Calculations on MoSc₂Zn [P4/mmm] with r2SCAN yield a ρ_calc of 5.654 g/cm^3, a mean NN distance of 2.863 angstrom, an a-axis lattice constant of 3.338 angstrom, a c of 6.621 angstrom and a ⟨d⟩ from the Mo site to its 12 NNs of 3.003 angstrom. With PBEsol, we obtain for AsBa₄Cu₂P [P2/m] (remark: doubtful) a ⟨ε_∞⟩ of 12.69, a lattice thermal conductivity at 300 K, averaged over x, y and z of 1.144 W m-1 K-1, a κ_l,avg (300 K, no isotope scattering) of 1.146 W m-1 K-1 and a zero-frequency electronic refractive index (directional average) of 3.562. Calculations on CaLaPb₆ [Fm3̄m] with PBEsol yield an average DOS within approximately ±0.4 eV of the Fermi level of 0.509 states/eV per atom, a Voigt–Reuss–Hill shear modulus of 20.19 GPa, a VRH Young's modulus of 53.31 GPa, a max. Γ phonon freq. (computed cell) of 152.3 cm^-1, a Poisson's ratio (Hill) of 0.320 and a longitudinal sound speed in the polycrystalline material of 2.735 km/s. With MACE-MPA-0+D3(BJ) (machine-learned potential), we obtain for ordered ZnS₀.₂Se₀.₈ [R3m] ((112̄0)-plane biaxial strain: +2.4%) an average volume per atom of 22.8 Å^3/atom. With PBEsol, we obtain for Te₂V [P6₃mc] a magnetization M of 0.41 Bohr magnetons per atom. Calculations on InOSe₂Y [Aem2] (constrained to the LaInOSe₂ lattice) with HSE06 yield a computed direct gap E_g,dir of 1.805 eV. With WC, we obtain for AuBa₄Ga [P4/mmm] a ΔE_f of -0.41 eV atom⁻¹. With SOGGA, we obtain for As₂Ga₅P₂Sb [I4̄m2] an average volume per atom of 22.4 Å^3/atom. Calculations on Zr2AgGa [P4/mmm] with PBEsol (remark: doubtful) yield a bare c-axis plasma frequency ω_p,c of 3.542 eV and a c-axis resistivity–mean free path product of 21.30 10⁻¹⁶ Ω m². Calculations on AlPt₃ [Pm3̄m] ((110)-plane biaxial strain: -0.8%) with MEAM (force field) yield a lowest ω_opt(Γ) (< 0 if imaginary) of 128.0 cm^-1. Calculations on CaCd₃La₂ [P4/mmm] with r2SCAN yield a ΔE_f of -0.38 eV atom⁻¹. With AK13, we obtain for I₂Sr₂Te [R3̄m] a harmonic average of the effective mass of holes over crystal directions of 1.133 mₑ. Calculations on AlInNSb [R3m] with PET-OMat-S (machine-learned potential) (remark: doubtful: it relaxed to a cell whose proportions differ from the given one's by over 8%; without LO-TO splitting) yield an ω_max(Γ) of 533 cm^-1. With HSE06, we obtain for MoTaW₂ [Immm] (at 8 gigapascals) an average DOS within approximately ±0.2 eV of the Fermi level of 0.309 states/eV per atom and a Fermi-surface average of v_F of 8.839 10⁵ m/s. With HSE06, we obtain for CuLaMgZn [F4̄3m] a computed E_gap of 0.00 eV. With r2SCAN+D3(BJ), we obtain for MgMoO₄ [C2/c] a ΔE_f of -2.42 eV atom⁻¹. Experimentally, MgMoO4 (C2/m) has a formation enthalpy of -329.9 kcal/mol (298 K). With GW (G0W0 from r2SCAN), we obtain for Al₂CuGa₂InO₈ [Imm2] (remark: doubtful: a single step from semilocal orbitals may not be sound here) a computed E_gap of 0.97 eV. With r2SCAN0, we obtain for MgTiIrAl [F-43m] a computed E_gap of 2.47 eV. Calculations on ordered In₀.₅Al₀.₅P [I4̄2d] ((001)-plane biaxial strain: -1.5%) with HSE06 yield a computed E_gap of 2.39 eV. When In0.5Al0.5P (alloy, F-43m) is measured, the smallest direct gap is 2.69 eV (film, 5 K). Calculations on Co₄HfMo [F4̄3m] with SevenNet-l3i5 (machine-learned potential) yield a Voigt–Reuss–Hill shear modulus of 74.00 GPa, a VRH Young's modulus of 200.6 GPa, an elastic constant C11 of 309.4 GPa, an elastic constant C12 of 192.3 GPa, an elastic constant C44 of 86.59 GPa and a Poisson's ratio (Hill) of 0.355. With HSE06, we obtain for AgAl₆Au₃Sr₂ [P6̄m2] a bulk modulus of 81 GPa. With r2SCAN, we obtain for AlCl₆Cs₂K [Fm3̄m] an average volume per atom of 30.1 Å^3/atom. Calculations on Rh₃Ru₅ [Amm2] with LDA yield an average DOS within approximately ±0.2 eV of the Fermi level of 1.007 states/eV per atom. Calculations on YNaSSe [Cmmm] with r2SCAN+D3(BJ) yield a static dielectric constant of 20.7.